ordered Cd0.4Hg0.2Zn0.4S (space group R3m)
functional: r²SCAN
V/N: 23.1 A^3/atom

CoBiS (space group Pmn21), +0.75% biaxial strain in the (010) plane
functional: HSE06
V/N: 18.3 A^3/atom

Zr3PbO8 (space group I-42m)
functional: SevenNet-l3i5 (machine-learned potential)
formation energy: -2.67 eV per atom

Zn7S3SeTe3 (space group R3m)
functional: r²SCAN+D4
theoretical direct gap Eg,dir: 0.781 eV

Ac2SeSBr2 (space group P-4m2), +1% biaxial strain in the (001) plane
functional: r²SCAN+D3(BJ)
lowest zone-centre optic mode frequency (negative when imaginary): 55.69 cm-1
mean clamped-ion dielectric constant: 4.606
direction-averaged n(0): 2.146
signed birefringence (nε − nω): -0.106

HfZr3Ag2 (space group P4mm)
functional: HSE06
theoretical energy band gap: 0.00 eV

Sc2S3 (space group R-3c)
functional: PET-OMAD-S (machine-learned potential)
formation energy: -1.94 eV per atom
expt.: Sc2S3 (Fddd): formation enthalpy = -1171.5 kJ/mol (298 K)

SnSe (space group P3m1), -1.2% biaxial strain in the (0001) plane
functional: r²SCAN+rVV10
V/N: 30.3 A^3/atom
expt.: unstrained SnSe (Fm-3m): volume = 27.27 Å³/atom (diffraction)

K3Ta2PO9 (space group P-3m1)
functional: r²SCAN
V/N: 11.2 A^3/atom

Zn2SnSiN4 (space group I-4), +2% biaxial strain in the (001) plane, other dimensions held
functional: LDA
strain energy per atom: 11.01 meV atom⁻¹
⟨σ∥⟩ (tension positive): 7.396 GPa

GeO (space group P213)
functional: PBEsol
V/N: 14.1 A^3/atom

CuAl2-type RhZr2
functional: r²SCAN
V/N: 19.9 A^3/atom

HfTiNbN3 (space group I4mm)
functional: SG4
formation energy: -1.64 eV per atom

Rh2ZnAl (space group Fm-3m), -1% uniaxial strain along [001]
functional: HISS
remark: without LO-TO splitting
highest optical phonon frequency at Γ: 311 cm-1

LaEuPd6Au4 (space group Immm)
functional: PBEsol
remark: without LO-TO splitting
highest optical phonon frequency at Γ: 248 cm-1

Ti4RuIrSi4 (space group C2/m)
functional: PET-MAD-S 1.6 (machine-learned potential)
incompressibility: 161 GPa